formula, symmetry, case, method, result, lab value
InGa3TeSe3, P3m1, at 3 GPa, PBE+D3(BJ), unit-cell parameter a 3.809 Å; cell parameter along the c axis 15.80 Å; crystallographic density Dx 5.759 g cm⁻³; mean nearest-neighbour distance 2.510 Å; minimum first-shell distance around Te 2.765 Å; maximum first-shell Te–neighbour separation r_max 2.765 Å, -
LiBiWO6, Imma, -, r2SCAN, unit-cell parameter a 7.356 Å; b-axis lattice constant 7.397 Å; cell parameter along the c axis 10.48 Å; crystallographic density Dx 5.776 g cm⁻³; mean nearest-neighbour distance 2.004 Å, -
ordered TaW0.5Mo0.5P2, Pmm2, +0.5% uniaxial strain along [100], r2SCAN, unit-cell parameter a 3.290 Å; b-axis lattice constant 6.494 Å; cell parameter along the c axis 5.667 Å; crystallographic density Dx 10.50 g cm⁻³; mean nearest-neighbour distance 2.478 Å; minimum first-shell distance around Mo 2.464 Å, -
ordered CdSe0.5Te0.5, Cm, -1% biaxial strain in the (001) plane, PBEsol, unit-cell parameter a 22.85 Å; b-axis lattice constant 4.407 Å; cell parameter along the c axis 7.331 Å; crystallographic density Dx 5.821 g cm⁻³; mean nearest-neighbour distance 2.685 Å; minimum first-shell distance around Te 2.766 Å, -
ordered ZnS0.5Se0.5, P3m1, -, PBEsol, unit-cell parameter a 3.880 Å; cell parameter along the c axis 12.75 Å; crystallographic density Dx 4.833 g cm⁻³; mean nearest-neighbour distance 2.360 Å, -
R8 silicon, -, -, PBE, unit-cell parameter a 9.454 Å; cell parameter along the c axis 5.669 Å; crystallographic density Dx 2.551 g cm⁻³; mean nearest-neighbour distance 2.370 Å; smallest separation between any silicon atom and another atom 2.366 Å, "Si (diamond structure, Fd-3m): density = 2.35 g/cm³"
Ti4PtNi3Si4, Pm, -, r2SCAN, unit-cell parameter a 6.190 Å; b-axis lattice constant 3.676 Å; cell parameter along the c axis 7.077 Å; crystallographic density Dx 6.961 g cm⁻³; mean nearest-neighbour distance 2.404 Å; lattice angle β of the conventional cell 90.38 deg, -
Ag2NiSn, Pmm2, +3% biaxial strain in the (001) plane, PBEsol, unit-cell parameter a 4.679 Å; b-axis lattice constant 6.080 Å; cell parameter along the c axis 4.636 Å; crystallographic density Dx 9.900 g cm⁻³; mean nearest-neighbour distance 2.738 Å; minimum first-shell distance around Ni 2.748 Å, -
ordered GeS0.25Se0.25Te0.5, C2/m, at 3 GPa, LDA, unit-cell parameter a 12.97 Å; b-axis lattice constant 3.944 Å; cell parameter along the c axis 6.832 Å; crystallographic density Dx 6.340 g cm⁻³; mean nearest-neighbour distance 2.722 Å; minimum first-shell distance around Se 2.733 Å, -
Al2InGaO6, R3, -, PBEsol, unit-cell parameter a 5.021 Å; cell parameter along the c axis 13.34 Å; crystallographic density Dx 5.720 g cm⁻³; mean nearest-neighbour distance 1.911 Å; minimum first-shell distance around In 2.073 Å; maximum first-shell In–neighbour separation r_max 2.288 Å, -
strontium nitride chloride, R-3m, -4.5% biaxial strain in the (0001) plane, PBE, unit-cell parameter a 3.739 Å; cell parameter along the c axis 21.88 Å; crystallographic density Dx 4.226 g cm⁻³; mean nearest-neighbour distance 2.706 Å; minimum first-shell distance around N 2.566 Å; maximum first-shell N–neighbour separation r_max 2.566 Å, "unstrained Sr2NCl (R-3m): a = 3.889, c = 20.898 Å (powder diffraction)"
nickel phosphorus trisulfide, C2/m, -, rev-vdW-DF2, unit-cell parameter a 5.784 Å; b-axis lattice constant 10.02 Å; cell parameter along the c axis 6.528 Å; crystallographic density Dx 3.410 g cm⁻³; mean nearest-neighbour distance 2.124 Å; lattice angle β of the conventional cell 107.0 deg, a = 5.812 Å (on the paper's own axes)
YSc2Al2N5, R3m, R3m order with 20% unlike pairs, PBEsol, unit-cell parameter a 3.114 Å; cell parameter along the c axis 38.05 Å; crystallographic density Dx 4.722 g cm⁻³; mean nearest-neighbour distance 2.178 Å, -
ordered Hf0.5Zr0.5SnSe4, -, two-dimensional crystal, PBEsol, unit-cell parameter a 7.476 Å; b-axis lattice constant 13.26 Å; mean nearest-neighbour distance 2.675 Å; thickness excluding van der Waals radii 3.177 Å; minimum first-shell distance around Hf 2.656 Å; maximum first-shell Hf–neighbour separation r_max 2.696 Å, -
AgCuAu2Sn2, Cmcm, +2.4% biaxial strain in the (001) plane, PBE, unit-cell parameter a 13.87 Å; b-axis lattice constant 6.079 Å; cell parameter along the c axis 5.785 Å; crystallographic density Dx 10.93 g cm⁻³; mean nearest-neighbour distance 2.773 Å; minimum first-shell distance around Sn 2.814 Å, -
BiNbAs2Cl2, P-6m2, -, PBE+D3(BJ), unit-cell parameter a 3.161 Å; cell parameter along the c axis 14.98 Å; crystallographic density Dx 6.693 g cm⁻³; mean nearest-neighbour distance 2.850 Å, -